First-principles data

Q: What does AM05 give for wurtzite ZnTe in P63mc (+1.2% shear strain between [11-20] and [0001])?
A: The energy relative to the unstrained structure is 0.208 meV per atom and the τ is 0.194 GPa.

Q: What does PBEsol give for monoclinic Na2HOBr in P2_1/m, #11?
A: The heat of formation is -1.49 eV atom⁻¹.

Task: estimate the rigid-ion Morse (force field) result for hexagonal delafossite CuScO2 (+2% strain along [0001], no Poisson relaxation).
Answer: energy relative to the unstrained structure 7.711 meV per atom and uniaxial stress σ (positive in tension) 9.373 GPa

Q: What does PET-OMat-S (machine-learned potential) give for scheelite-type BaMoO4 in I41/a?
A: The atomic volume is 17.4 A^3/atom.
When it is measured, the volume is 16.67 Å³/atom (298 K, diffraction).

Task: estimate the PBEsol result for monoclinic TaLuSe4 in C2/c, #15.
Answer: heat of formation -1.04 eV atom⁻¹

Q: What does HSE06 give for monoclinic ZnCd2PbSe4 in Pm, #6?
A: The atomic volume is 29.0 A^3/atom.

Q: What does PBEsol give for cubic InCu4Sc in F-43m, #216?
A: The longitudinal wave velocity of the polycrystalline aggregate is 5.209 km s⁻¹, the shear sound speed (polycrystalline) is 2.885 km s⁻¹ and the Debye temperature from elastic constants is 395.4 K.

Q: What does PBEsol give for In2Te in P-3m1?
A: The C13 is 30.36 GPa, the C33 is 50.99 GPa, the C44 is 28.11 GPa, the Poisson's ratio from the Hill-averaged bulk and shear moduli is 0.276, the longitudinal wave velocity of the polycrystalline aggregate is 2.845 km s⁻¹ and the shear sound speed (polycrystalline) is 1.583 km s⁻¹.

Q: What does HSE06 give for La4S4TeSe in C2/m?
A: The max. Γ phonon freq. (computed cell) is 291.7 cm⁻¹.

Task: estimate the PBEsol result for orthorhombic Al3CuRu2 in Amm2, #38.
Answer: longitudinal wave velocity of the polycrystalline aggregate 6.397 km s⁻¹, shear sound speed (polycrystalline) 3.485 km s⁻¹ and Debye temperature from elastic constants 487.1 K

Q: What does LDA give for GaAlPN in Pmm2?
A: The shear sound speed (polycrystalline) is 4.067 km s⁻¹ and the Debye temperature from elastic constants is 548.4 K.

Q: What does DD-RSH-CAM+SOC give for Ag2VPO6 in C2/m?
A: The calculated band gap Eg is 4.66 eV.

Q: What does LDA give for cubic Sr3AsBr3 in Pm-3m, #221 (remark: doubtful)?
A: The static dielectric constant is 10.9.

Q: What does CHGNet 0.3.0 (machine-learned potential) give for L12 Pt3V (+1.5% uniaxial strain parallel to [001])?
A: The lowest optical phonon frequency at Γ (imaginary shown as negative) is 51.90 cm⁻¹.

Task: estimate the PBEsol result for monoclinic Mo3WNbTa in Pm, #6 (remark: doubtful: it relaxed to a cell whose proportions differ from the given one's by over 8%).
Answer: heat of formation -0.14 eV atom⁻¹

Task: estimate the LDA result for orthorhombic Al4As3Sb in Amm2, #38.
Answer: atomic volume 23.8 A^3/atom

Task: estimate the r2SCAN result for monoclinic AuSbTe in C2/c, #15.
Answer: CBM effective mass 0.15 m_e

Q: What does BLYP give for L21 AlCo2Ti (+3.6% (001) biaxial strain)?
A: The net magnetization is 0.25 μB/atom.
In experiments on unstrained AlCo2Ti (Fm-3m), the saturation moment per atom is 0.185 μB.

Q: What does r2SCAN give for tetragonal AlAgMg2Ba in I4mm, #107?
A: The c-axis resistivity–mean free path product is 18.00 10⁻¹⁶ Ω m².

Q: What does PBEsol give for SrNi2Al3 in P6/mmm (remark: without LO-TO splitting)?
A: The ω_max(Γ) is 398 cm⁻¹.

Task: estimate the r2SCAN result for monoclinic Mg2Si2PSb3 in C2, #5.
Answer: calculated lowest direct bandgap 1.129 eV

Task: estimate the r2SCAN result for rhombohedral Hf3Ge3N8 in R-3m, #166 (remark: doubtful).
Answer: heat of formation -0.81 eV atom⁻¹

Q: What does r2SCAN give for orthorhombic AlGa2AgLa in Imm2, #44?
A: The DOS near EF (about ±0.2 eV) is 0.243 states/eV per atom, the direction-averaged Drude plasma frequency is 4.008 eV and the ⟨ρλ⟩ (orientational average) is 23.40 10⁻¹⁶ Ω m².

Task: estimate the r2SCAN+SOC result for tetragonal AlWNb in I4mm, #107 (in the unit cell of VWAl).
Answer: calculated band gap Eg 0.00 eV

Task: estimate the rVV10 result for Sn2ZrSe6 in R-3 (-2.4% biaxial strain in the (0001) plane) (remark: without LO-TO splitting).
Answer: ω_max(Γ) 233 cm⁻¹

Q: What does HSE06+D3(BJ) give for MgY2Se4 in R-3m?
A: The calculated lowest direct bandgap is 2.655 eV.

Task: estimate the MS2 result for rhombohedral Ti2HgZnO6 in R3, #146 (remark: doubtful: it includes the strain energy of another functional's geometry).
Answer: heat of formation -2.18 eV atom⁻¹

Q: What does PET-MAD-S 1.6 (machine-learned potential) give for Cd2ZnSeS2 in Cmc21?
A: The atomic volume is 24.3 A^3/atom.

Task: estimate the r2SCAN result for orthorhombic Tl3NaBr4 in Cmmm, #65 (+3% strain along [010], no Poisson relaxation).
Answer: nearest-neighbor distance averaged over all atoms 3.216 Å, shortest Na–neighbor distance in the first coordination shell 3.129 Å and longest Na bond length in the first coordination shell 3.198 Å

Q: What does PET-OMat-S (machine-learned potential) give for tetragonal Cd2AgBO4 in I-42m, #121?
A: The atomic volume is 13.0 A^3/atom.

Task: estimate the r2SCAN result for orthorhombic BeCaBaSb2 in Cmc2_1, #36 (at p = 1.5 GPa).
Answer: lowest optical phonon frequency at Γ (imaginary shown as negative) 55.56 cm⁻¹

Task: estimate the PET-MAD-S 1.6 (machine-learned potential) result for tetragonal Al4CuAg2 in P4/mmm, #123.
Answer: B0 99 GPa